PET-OMat-S (machine-learned potential) predicts that Fe7Ni in P-6m2, #187 (-1% uniaxial strain along [0001]) has an energy difference ΔE with respect to the unstrained lattice of 1.184 meV per atom and a uniaxial stress (tension positive) of -3.640 GPa.
DFT-r2SCAN predicts that CdHfIn2O6 in P-6m2, #187 has a volumetric mass density of 7.416 g/cm3, a ⟨dNN⟩ of 2.072 Å, a unit-cell parameter a of 3.536 Å, a cell parameter along the c axis of 12.75 Å and a ⟨d⟩ from the Hf site to its 5 NNs of 2.028 Å.
DFT-r2SCAN gives CN4Sn2 in Pm, #6 a conduction-band effective mass of 0.18 mₑ.
vdW-DF-cx predicts that CuIn2 in R3m, #160 has a D(E) averaged from about 0.2 eV below to about 0.2 eV above EF of 0.408 states/eV per atom and an average electron speed at the Fermi level of 10.41 10⁵ m/s.
DFT-PBE predicts that Sr2ZrRuO6 in P4/mmm (at 2 GPa) has a relative change in volume ΔV/V0 of -1.269 %.
PET-OMat-S (machine-learned potential) gives CoFe9PdPt in Pm, #6 a formation energy of -0.01 eV atom⁻¹.
PBE+D3(BJ) predicts that Sr3Fe2O5Br2 in I4/mmm (+0.75% uniaxial strain along [001]) has a mean lateral strain ε_lat of -0.095 %.
rVV10 gives In4As3N in P-43m (remark: doubtful) a D(E) averaged from about 0.2 eV below to about 0.2 eV above EF of 0.131 states/eV per atom.
DFT-PBE predicts that t-O2Zr (+2.25% shear strain between [110] and [001]) has a conduction-band effective mass of 0.82 mₑ.
DFT-PBEsol predicts that YScInN3 in Imm2 has a Hill-averaged shear modulus GH of 105.7 GPa, a VRH-averaged elastic modulus E of 265.6 GPa, a polycrystalline Poisson's ratio ν (Hill average) of 0.257, a vL (polycrystal) of 7.144 km/s and a transverse wave speed cT in a polycrystalline solid of 4.087 km/s.
RPBE gives PbSi4C5 in P3m1 a directional harmonic mean hole mass ⟨1/mh*⟩⁻¹ of 0.614 mₑ.
PET-MAD-S 1.6 (machine-learned potential) gives Cd2PbSSe2 in P-3m1, #164 (+1.2% biaxial strain in the (0001) plane) (remark: without LO-TO splitting) a highest-frequency Γ mode without LO–TO splitting of 216 1/cm.
DFT-PBE gives MgZn3O4 in P3m1 (+2.4% biaxial strain in the (0001) plane, other dimensions held) (remark: without LO-TO splitting) a highest-frequency Γ mode without LO–TO splitting of 540 1/cm.
DFT-PBEsol gives B20 CoGe (+5.4% shear strain between [001] and [110]) a ⟨dNN⟩ of 2.354 Å, a d_min(Ge–first shell) of 2.325 Å and a longest Ge bond length in the first coordination shell of 2.911 Å.
DFT-PBE predicts that greenockite (CdS) has a min. optical phonon freq. at Γ (imag. as negative) of 44.62 1/cm.
DFT-r2SCAN predicts that TaNbN2 in Pmm2 has a D(E) averaged from about 0.2 eV below to about 0.2 eV above EF of 0.041 states/eV per atom.
PET-OMAD-S (machine-learned potential) predicts that ordered Ge0.75Si0.25 in P3m1, #156 (+5.4% shear strain between [1-100] and [0001]) has an energy difference ΔE with respect to the unstrained lattice of 7.834 meV per atom and a shearing stress of 2.071 GPa.
DFT-PBE predicts that NaCl-type SeSn (+2% biaxial strain in the (001) plane, other dimensions held) has an energy difference ΔE with respect to the unstrained lattice of 8.640 meV per atom and an average of the two in-plane principal stresses (tension taken as positive) of 2.363 GPa.
MACE-MPA-0 (machine-learned potential) predicts that NbPtSi in F-43m, #216 has a bulk modulus K of 184 GPa.
DFT-PBE predicts that VZn3 in Pm-3m, #221 (-4.5% biaxial strain in the (001) plane) (remark: without LO-TO splitting) has a highest-frequency Γ mode without LO–TO splitting of 295 1/cm.
When SeZn (F-43m) is measured, the refractive index is 2.4 (at 2500 nm). When SeZn (zincblende, F-43m) is measured, the electronic permittivity is 6.2 (300 K). DFT-PBEsol predicts that 4H-SeZn in P6_3mc, #186 (remark: doubtful) has a mean high-frequency relative permittivity of 7.351 and a static refractive index n(0) averaged over directions of 2.711.
DFT-PBEsol predicts that ordered Hg0.5Mg0.5Se in P6_3mc, #186 has a total-energy difference E − E_P3m1 of 6.49 meV per atom.
SevenNet-l3i5 (machine-learned potential) predicts that WMo2 in Fmmm (-1.5% biaxial strain in the (001) plane) has a min. optical phonon freq. at Γ (imag. as negative) of 84.94 1/cm.
MACE-MPA-0 (machine-learned potential) gives Ca4SbAs in I4mm a Hill-averaged shear modulus GH of 26.34 GPa, a VRH-averaged elastic modulus E of 62.58 GPa, a C11 of 60.02 GPa, a C12 of 14.08 GPa, a C13 of 16.83 GPa and a C33 of 91.29 GPa.
As measured, unstrained In0.4Ga0.6As (alloy, F-43m) has a highest zone-centre phonon of 260 cm⁻¹ (far-infrared reflectivity). DFT-PBEsol predicts that ordered In0.4Ga0.6As in I-4m2, #119 (+0.75% uniaxial strain along [110]) (remark: without LO-TO splitting) has a highest-frequency Γ mode without LO–TO splitting of 259 1/cm.
revTPSS predicts that a freestanding sheet of HfSSe has an E_vac − E_VBM of 5.87 eV.
optB88-vdW predicts that Al8Cu3Rh in C2, #5 (remark: doubtful: it includes the strain energy of another functional's geometry) has a formation energy of -0.32 eV atom⁻¹.
DFT-r2SCAN predicts that MgZnO2 in Cm (at 6 GPa) has a unit-cell parameter a of 11.52 Å, a lattice parameter b of 3.230 Å, a cell parameter along the c axis of 5.549 Å, a volumetric mass density of 4.449 g/cm3, a ⟨dNN⟩ of 1.938 Å and a d_min(Mg–first shell) of 1.931 Å.
DFT-PBEsol predicts that L12 GaNi3 has a D(E) averaged from about 0.2 eV below to about 0.2 eV above EF of 1.062 states/eV per atom, an average electron speed at the Fermi level of 2.133 10⁵ m/s, a spin polarisation in the vicinity of the Fermi level of -31.85 % and a max. atomic spin moment ms of 0.213 Bohr magnetons.
GFN1-xTB (tight binding) gives ordered GaP0.4As0.6 in R3m, #160 (-1.5% biaxial strain in the (0001) plane) a V/N of 22.9 Å^3/atom.
DFT-PBEsol predicts that a freestanding sheet of ordered W0.5Mo0.5O3 (+2.4% biaxial strain in its plane) has a thickness t measured between outermost atomic centres of 6.136 Å.
DFT-PBEsol gives rutile O2Sn in P4_2/mnm, #136 (+1.2% biaxial strain in the (110) plane) a min. optical phonon freq. at Γ (imag. as negative) of 116.2 1/cm.